C2H3N3O4SZn (P-1): calculated and measured properties

Volume: calculated: r²SCAN+rVV10 10.42 Å³/atom | experiment: 10.77 Å³/atom (291 K, diffraction)